{"compound": "monoclinic Sn₂CoFeSi₂", "space_group": "C2", "method": "DFT-HSE06", "cell volume per atom [Å³ per atom]": 15}
{"compound": "ZrNi2Si2", "space_group": "I4/mmm", "system": "-1.5% biaxial strain in the (110) plane", "experiment": "unstrained ZrNi2Si2 (I4/mmm): volume = 13.61 Å³/atom (diffraction)", "method": "PET-OMat-S (machine-learned potential)", "cell volume per atom [Å³ per atom]": 14}
{"compound": "tetragonal Ti₂Te", "space_group": "I4/mmm", "method": "AM05", "cell volume per atom [Å³ per atom]": 18}
{"compound": "rhombohedral GaCoBa₂", "space_group": "R3m", "method": "DFT-r2SCAN", "cell volume per atom [Å³ per atom]": 36}
{"compound": "tetragonal AgCdTa", "space_group": "P4/nmm", "method": "DFT-PBEsol", "cell volume per atom [Å³ per atom]": 18}
{"compound": "wolframite InTaO4", "space_group": "P2/c", "system": "+1% uniaxial strain along [010]", "experiment": "unstrained InTaO4 (P2/c): volume = 11.98 Å³/atom (diffraction)", "method": "DFT-PBEsol", "cell volume per atom [Å³ per atom]": 12}
{"compound": "orthorhombic AlZnAgTi", "space_group": "Pmmm", "method": "BLYP", "cell volume per atom [Å³ per atom]": 17}
{"compound": "tetragonal PtRuSc₂", "space_group": "P4/mmm", "method": "DFT-HSE06", "cell volume per atom [Å³ per atom]": 17}
{"compound": "Ti3Pt3GeSi2", "space_group": "Imm2", "method": "DFT-HSE06", "cell volume per atom [Å³ per atom]": 17}
{"compound": "cubic CuAgLaCa", "space_group": "F-43m", "method": "PET-OMat-S (machine-learned potential)", "cell volume per atom [Å³ per atom]": 25}
{"compound": "rhombohedral ordered Na₀.₅Li₀.₅SnBr₃", "space_group": "R3", "method": "DFT-r2SCAN", "cell volume per atom [Å³ per atom]": 32}
{"compound": "trigonal Al₃PSb₂", "space_group": "P3m1", "method": "PET-OMAD-S (machine-learned potential)", "cell volume per atom [Å³ per atom]": 26}